Calculated properties

L10 FePt, 3 GPa by WC -> electronic DOS in a window of about ±0.2 eV centered on the Fermi energy 0.666 states/eV per atom, Fermi-surface average of v_F 5.011 10⁵ m/s, degree of spin polarisation around E_F -38.02 %, maximum local spin moment 2.918 Bohr magnetons; vs experiment: FePt (P4/mmm): ordered moment 2.8 μB (for Fe, by neutron diffraction, on a bulk sample)
bismuth indium sulfide (BiInS3) (space group Cmc2_1, #36) by rVV10 -> ΔH_f -0.56 eV/atom
Cs2InP (space group Amm2) by DFT-LDA -> computed E_g^dir 0.267 eV
lithium platinum sulfide (Li2PtS2) (space group Cmc2_1, #36) by r²SCAN+SOC -> conduction-band effective mass 0.64 mₑ